## VNi (#65)
hybrid DFT (HSE06) results
remark: doubtful: it relaxed to a cell whose proportions differ from the given one's by over 8%
volume per atom: 11.7 Å3/atom

## RuGa2 (#70), (001) biaxial strain, ε = +2.25%
DFT (PBEsol) results
calculated band gap E_g: 0.27 eV
experimental value: unstrained RuGa2 (Fddd): optical gap 0.85 eV (298 K)

## NaFePb2O6 (#146)
PBEsol+SOC results
calculated band gap E_g: 0.00 eV

## LiTiPdAl (F-43m)
DFT (PBEsol) results
volume per atom: 14.1 Å3/atom

## ordered Ga0.5Al0.5P (#166), (0001) biaxial strain, ε = +2%
PET-OMAD-S (machine-learned potential) results
volume per atom: 21.2 Å3/atom

## CsLiSe (#129)
DFT-LDA results
calculated band gap E_g: 2.14 eV

## Y3GaN (#221), uniaxially strained by -0.8% along [001]
DFT (PBEsol) results
ρ(300 K): 25.1 uOhm cm

## Li4OI2 (#139)
DFT (PBEsol) results
static dielectric constant κ: 11.1

## Hf3NbN3 (#160)
optB88-vdW results
remark: doubtful: it includes the strain energy of another functional's geometry
formation energy: -1.61 eV atom⁻¹

## cinnabar (HgS)
DFT (PBEsol) results
remark: without LO-TO splitting
highest-frequency Γ mode without LO–TO splitting: 330 cm-1
experimental value: highest zone-centre phonon 342 cm⁻¹ (Raman and infrared spectroscopy)

## TaNb2Au3 (#123)
DFT (PBEsol) results
volume per atom: 17.0 Å3/atom

## MgBe2As2 (#164)
PET-OMAD-S (machine-learned potential) results
volume per atom: 15.7 Å3/atom

## Sc3Pt2Zn (P4/mmm)
DFT (PBEsol) results
formation energy: -0.96 eV atom⁻¹

## YCo2Sn (#225)
DFT (PBEsol) results
formation energy: -0.28 eV atom⁻¹

## FeCoSn2Si2 (#5)
DFT (r2SCAN) results
electronic density of states near the Fermi level (within about 0.4 eV): 0.661 states/eV per atom
highest Γ-point phonon frequency of the simulation cell: 310.6 cm-1

## NaBa2SbO (#123)
DFT (PBEsol) results
elastic modulus C44: 33.23 GPa
Poisson's ratio (Voigt–Reuss–Hill average): 0.223
polycrystalline longitudinal elastic wave velocity v_l: 4.000 km s⁻¹
aggregate shear-wave velocity V_S: 2.388 km s⁻¹
Debye temperature from elastic wave velocities: 259.5 K

## Pb4SSe2Te (#160)
DFT (PBEsol) results
lowest zone-centre optic mode frequency (negative when imaginary): 36.91 cm-1

## Ta2CuPdAl2 (#12)
DFT (PBEsol) results
calculated band gap E_g: 0.00 eV

## PtAg5 (#189)
PET-OMat-S (machine-learned potential) results
lowest zone-centre optic mode frequency (negative when imaginary): 62.42 cm-1

## MgCd2Te3 (#36)
MACE-MPA-0 (machine-learned potential) results
formation energy: -0.63 eV atom⁻¹

## AlB2-type NbB2
PET-OMAD-S (machine-learned potential) results
elastic modulus C44: 219.6 GPa
Poisson's ratio (Voigt–Reuss–Hill average): 0.207
polycrystalline longitudinal elastic wave velocity v_l: 8.462 km s⁻¹
aggregate shear-wave velocity V_S: 5.144 km s⁻¹
Debye temperature from elastic wave velocities: 810.2 K
experimental value: Debye temperature 846 K (polycrystal, calorimetric, low-temperature specific heat)

## V3GaN (Cmcm)
PBEsol+DMFT results
largest screened d-shell local moment in the paramagnetic phase: 0.258 μB
instantaneous d-shell moment (maximum over sites): 1.869 μB
quasiparticle mass enhancement factor m*/m_b: 1.369

## Bi2TlO4F (#12)
r²SCAN+D3(BJ) results
remark: without LO-TO splitting
highest-frequency Γ mode without LO–TO splitting: 487 cm-1

## ScPdSi (#194), lattice parameters set to LaPdSi values
DFT (PBEsol) results
electronic density of states near the Fermi level (within about 0.2 eV): 0.891 states/eV per atom
polarization-averaged intraband plasma energy: 4.617 eV
intraband plasma frequency ω_p (E ∥ ab): 5.260 eV
ω_p ∥ c: 2.936 eV
orientation-averaged ρλ product: 12.41 10⁻¹⁶ Ω m²
(ρλ)_ab: 10.42 10⁻¹⁶ Ω m²

## CdZn2S2Se (C222), +1.5% biaxial strain in the (001) plane
Stillinger-Weber (force field) results
remark: doubtful: it relaxed to a cell whose proportions differ from the given one's by over 8%
lowest zone-centre optic mode frequency (negative when imaginary): 62.70 cm-1

## YbMn2Sb2 (#164)
DFT (r2SCAN) results
remark: not the ground state
density: 6.671 g/cc
mean nearest-neighbor separation: 2.857 Å
unit cell dimension a: 4.530 Å
cell length c: 7.373 Å
Mn-site bond length averaged over the 7 nearest neighbours: 2.979 Å
experimental value: a = 4.522, c = 7.439 Å (diffraction)

## Cu2CdSnS2Se2 (#42)
PET-OMat-S (machine-learned potential) results
lowest zone-centre optic mode frequency (negative when imaginary): 49.79 cm-1

## LiScTe2 (#166)
DFT (PBEsol) results
remark: doubtful
average ε_∞: 11.74
long-wavelength index of refraction (isotropic average): 3.426

## Ga6AlSb7 (#119)
PET-OMat-S (machine-learned potential) results
formation energy: -0.14 eV atom⁻¹

## Cd7S3SeTe3 (#160)
Stillinger-Weber (force field) results
volume per atom: 28.9 Å3/atom

## HfAlC2 (#123)
revTPSS results
volume per atom: 11.4 Å3/atom

## Zr2Cu4SiGe3 (#38)
DFT (PBEsol) results
remark: doubtful: it relaxed to a cell whose proportions differ from the given one's by over 8%
formation energy: -0.41 eV atom⁻¹